DFT results

Calculations on monoclinic NbIr₂B₂ [No. 9] with r2SCAN yield an rms Fermi velocity of 2.54 10⁵ m/s.
With PBEsol, we obtain for hexagonal HfIrSi [No. 189] an E_f of -1.10 eV/atom.
With HSE06, we obtain for tetragonal Li₄ZnO₃ [No. 119] a calculated VBM–CBM gap of 4.90 eV.
Calculations on triclinic Nb₆As₅Se₈Br [No. 1] with a learned potential, on a structure that the potential relaxed and DFT didn't yield a mean atomic volume of the structure optimised with a machine-learned potential and not with DFT of 18.78 Å3/atom, a MLFF formation energy E_form of the MLFF-optimised structure without DFT re-optimisation of -0.752 eV/atom and a MLIP energy above competing phases (MLIP-relaxed structure, no DFT relaxation) of 70 meV atom⁻¹.
With r2SCAN, we obtain for rhombohedral ScVC₂ [No. 166] a solar-weighted absorptance of a planar surface of 47 %, a −ε′/ε″ (633 nm) of 0.00, an optical reflectivity at a wavelength of 633 nm of 49 %, a T_vis (daylight, 10 nm thick film) of 27 %, a polarization-dependent reflectance difference (633 nm) of 14 points and an intermediate-to-maximum principal plasma frequency ratio of 0.96.
Calculations on cubic CaSn₃ [No. 221] with r2SCAN yield an atomic volume of 26.6 Å3/atom. Experimentally, it has a volume of 26.49 Å³/atom (diffraction).
Calculations on monoclinic PdBr₂ [No. 15] (temperature: 600, doping: 21) with a relaxation time of 10 fs in r2SCAN with spin-orbit coupling yield an n-type PF_max (600 K, τ = 10 fs) of 33.0 μW/(cm K²) and a p-type PF_max (600 K, τ = 10 fs) of 19.1 μW/(cm K²).
With r2SCAN+rVV10, averaged at 300 K, we obtain for rhombohedral In₂P₂S₆ [No. 146] an average hole effective mass of 1.70 m_0.
Calculations on hexagonal ZrRuSi [No. 189] with PBEsol yield a density ρ of 7.83 g cm⁻³ and a total DOS at the Fermi energy of 0.44 per eV per atom.
With r2SCAN, we obtain for YNbCo4B4 [P4/mmm] a density ρ of 7.21 g cm⁻³, an energy above the convex hull of competing phases of 35 meV atom⁻¹, an energy of cohesion of 5.89 eV/atom and a total DOS at the Fermi energy of 0.59 per eV per atom.
With optB86b-vdW, we obtain for rhombohedral Hg₃TaS₂ [No. 160] an E_f of -0.55 eV/atom.
Calculations on Ba2O(CN2) [R-3m] with the Bethe-Salpeter equation (on r2SCAN's bands) yield a S_1 exciton binding energy (BSE) of 0.594 eV, a first bright exciton energy above S_1 of 26 meV and a total oscillator strength density of the lowest-lying bright exciton of 0.66 per nm³.
Calculations on L10 PtHg with r2SCAN yield a density ρ of 18.67 g cm⁻³, an energy of cohesion of 3.08 eV/atom and a total DOS at the Fermi energy of 0.243 per eV per atom.
With r2SCAN+rVV10, we obtain for orthorhombic Ca₂Cu [No. 62] a bandwidth of hyperbolic dispersion of 0.00 eV, a CIE 1976 a,b chroma of 10, a CIELAB lightness of 87, a redness (a*) of -2, a CIE b* of 10 and a minimum plasma frequency over polarization directions of 3.21 eV.
With DD-r2SCANH with spin-orbit coupling, we obtain for matlockite-type CaBrF a calculated VBM–CBM gap of 8.07 eV.
Calculations on monoclinic Li₃Co₅O₁₀ [No. 12] with r2SCAN+U yield an atomic volume of 8.9 Å3/atom.
Calculations on hexagonal Y₃Ge₃Si₂ [No. 189] with r2SCAN yield an E_f of -0.75 eV/atom.
With r2SCAN+rVV10, we obtain for trigonal CsBe₂Cl₅ [No. 157] a net magnetic moment μ of 0.00 μB/atom.
With r2SCAN+U, we obtain for cubic Na₂NiF₆ [No. 225] an E_f of -2.29 eV/atom.
Calculations on orthorhombic WO₂Br₂ [No. 42] with HSE06 yield a calculated VBM–CBM gap of 2.08 eV.
With r2SCAN, quasi-harmonic to first order, we obtain for orthorhombic Fe₄ZnB₄ [No. 71] an average linear CTE at 300 K (r2SCAN) of 8.7 10⁻⁶/K, a mean linear CTE (300–1000 K, r2SCAN) of 10.2 10⁻⁶/K, an average Grüneisen parameter at 300 K (r2SCAN) of 1.53 and an α_V B_T (300 K, r²SCAN) of 5.42 MPa/K.
Calculations on Ni4AlB4 [Immm] with a learned potential, quasi-harmonic to first order, on a structure that the potential relaxed and DFT didn't yield a linear thermal expansion coefficient α_c at 300 K calculated with a machine learning interatomic potential of 6.8 10⁻⁶/K.
With r2SCAN, we obtain for tetragonal RhAsO₄ [No. 109] an atomic volume of 10.0 Å3/atom.
With PBE, we obtain for tetragonal Sr₂ZnMoN₄ [No. 82] a density ρ of 5.07 g cm⁻³, an energy above the convex hull of competing phases of 68 meV atom⁻¹ and an energy of cohesion of 4.59 eV/atom.
Calculations on rhombohedral Cs₂BiReO₆ [No. 160] with r2SCAN yield a density ρ of 7.28 g cm⁻³, an energy above the convex hull of competing phases of 115 meV atom⁻¹ and an energy of cohesion of 4.54 eV/atom.
With r2SCAN, we obtain for tetragonal Ba₂Mo₃N₇ [No. 113] (remark: the magnetic order is undecided) a net magnetic moment μ of 0.08 μB/atom.
Calculations on YbRhH3 [Pm-3m] with r2SCAN yield a net magnetic moment μ of 0.00 μB/atom.
Calculations on Hf3Tc2Zn [P-3m1] with r2SCAN yield a net magnetic moment μ of 0.00 μB/atom.
With r2SCAN+rVV10, we obtain for tetragonal LiBeP [No. 129] a calculated Kane parameter E_p for the transition across the lowest direct bandgap of 0.02 eV.
With PBEsol, we obtain for tetragonal LaRuSiH [No. 129] a smallest principal value of the phonon-limited resistivity tensor at 300 K of 47.56 micro-ohm cm, a resistivity anisotropy ρ_max/ρ_min of 1.07, a phonon-limited electrical resistivity at 77 K from the Ziman formula of 7.57 micro-ohm cm, a temperature coefficient of resistivity (TCR) due to electron-phonon scattering at 300 K of 0.39 % per K, a τ_Drude(300 K) of 15.7 fs and a plasma frequency (PBEsol) of 2.53 eV.
With r2SCAN+rVV10, we obtain for tetragonal TlSn₂I₅ [No. 140] an energy separation to the next band at the valence band maximum of 0.19 eV, a minimum energy separation to the next conduction band for states near the CBM of 0.65 eV, a minimum VB1–VB2 splitting over states near the VBM of 0.00 eV, a larger of the average electron and hole effective masses of 1.14 m_0 and an electron–hole directional contrast of 9.0.
With r2SCAN+rVV10, we obtain for orthorhombic InTeCl [No. 58] a larger of the average electron and hole effective masses of 1.03 m_0.